Stillinger-Weber (force field) predicts that monoclinic ordered Hg0.125Zn0.875Se (space group Pm) has a volume per atom of 23.4 A^3/atom.
MACE-MPA-0 (machine-learned potential) gives ferroelectric orthorhombic hafnia a volume per atom of 11.2 A^3/atom. Measurements on HfO2 (P21/c) find a volume of 11.53 Å³/atom (diffraction).